Calculations on InBr2Cl (space group C2) with SevenNet-l3i5+D3(BJ) (machine-learned potential) yield a volume of 30.1 Å³ per atom. With HISS, we obtain for Ag<sub>2</sub>AuIn (space group P4/mmm) a lowest optical phonon at the zone centre (negative if imaginary) of 75.53 cm⁻¹. With PBEsol+D3, we obtain for Ag<sub>2</sub>O<sub>3</sub> (space group Fdd2) (-2% biaxial strain parallel to (100)) a calculated smallest direct gap of 0.816 eV. With r2SCAN meta-GGA, we obtain for Mn<sub>3</sub>Co<sub>4</sub>Ge (space group I4/mmm) ((100)-plane biaxial strain: +1.6%, cell clamped out of plane) a mean distance to the nearest neighbour of 2.473 Å, a shortest distance from Co to its first shell of neighbours of 2.467 Å and a longest distance from Co to its first shell of neighbours of 2.507 Å. Calculations on Nb<sub>3</sub>WMo<sub>4</sub> (space group P4/mmm) with rMS-RPBEl yield a density of states within about 0.2 eV of the Fermi level of 0.538 states/eV per atom. With HSE06 hybrid DFT, we obtain for ScGa<sub>6</sub>AlN<sub>8</sub> (space group P-42m) a calculated band gap of 3.70 eV. Calculations on Zn<sub>2</sub>N (space group Pnnm) with r2SCAN meta-GGA yield a volume of 12.1 Å³ per atom. Calculations on A15 Fe with r2SCAN meta-GGA (remark: without LO-TO splitting) yield a highest zone-center phonon of 385 cm⁻¹. With GGA-PBEsol, we obtain for Rb<sub>3</sub>LaCl<sub>6</sub> (space group R-3) (remark: without LO-TO splitting) a highest zone-center phonon of 248 cm⁻¹. With HSE06 hybrid DFT, we obtain for La<sub>2</sub>GaCoO<sub>6</sub> (space group R-3) a calculated smallest direct gap of 3.722 eV. With r²SCAN+rVV10, we obtain for Ti<sub>4</sub>AuAg (space group Cmmm) a density of states within about 0.2 eV of the Fermi level of 0.505 states/eV per atom. Calculations on La<sub>3</sub>ZnN<sub>3</sub> (space group P4/mmm) with GGA-PBEsol yield a bulk modulus of 116 GPa. Calculations on NiAg<sub>4</sub>Al<sub>5</sub> (space group P4/mmm) with HSE06 hybrid DFT yield a density of states within about 0.2 eV of the Fermi level of 0.243 states/eV per atom. Calculations on D022 TaAl3 (space group I4/mmm) (+1.5% shear strain between [100] and [001]) with GGA-PBEsol yield a lowest optical phonon at the zone centre (negative if imaginary) of 162.7 cm⁻¹. Calculations on Fe<sub>2</sub>CoPd<sub>3</sub> (space group P2/m) with r2SCAN meta-GGA yield a volume of 13.6 Å³ per atom. Calculations on WAl<sub>3</sub> (space group P4/mmm) with BEEF-vdW yield a volume of 15.8 Å³ per atom. With HSE06 hybrid DFT, we obtain for MgBe2SeS2 (space group Cc) (+1.2% uniaxial strain along [001]) (remark: without LO-TO splitting) a highest zone-center phonon of 560 cm⁻¹. With r2SCAN meta-GGA, we obtain for Mo<sub>2</sub>Co<sub>3</sub>Pt (space group P-6m2) a magnetic moment of 0.74 μB per atom. With HSE06 hybrid DFT, we obtain for MgZnTe<sub>2</sub> (space group Pmc2<sub>1</sub>) ((100)-plane biaxial strain: +2.4%, cell clamped out of plane) a calculated band gap of 2.29 eV. Calculations on Pb<sub>3</sub>PO<sub>4</sub>F<sub>3</sub> (space group P1) with GGA-PBEsol yield a static dielectric constant of 16.4. Calculations on RaCd2Sb2 (space group P-3m1) with HSE06 hybrid DFT yield a formation energy of -0.62 eV per atom. Calculations on In4SiGeS2Te4 (space group Amm2) with GGA-PBEsol (remark: doubtful: the cell and its end members may not have kept one structure) yield an energy of mixing from In2GeSTe2 and In2SiSTe2 in the I4mm structure of 1.626 meV/atom. Calculations on ScSbSe (space group P4/nmm) with SOGGA yield a calculated band gap of 0.00 eV. In the lab, unstrained KGdTe2 (R-3m) shows a volume of 35.66 Å³/atom (diffraction). With r2SCAN meta-GGA, we obtain for KGdTe2 (space group R-3m) (+1.6% uniaxial strain along [0001]) a volume of 36.7 Å³ per atom.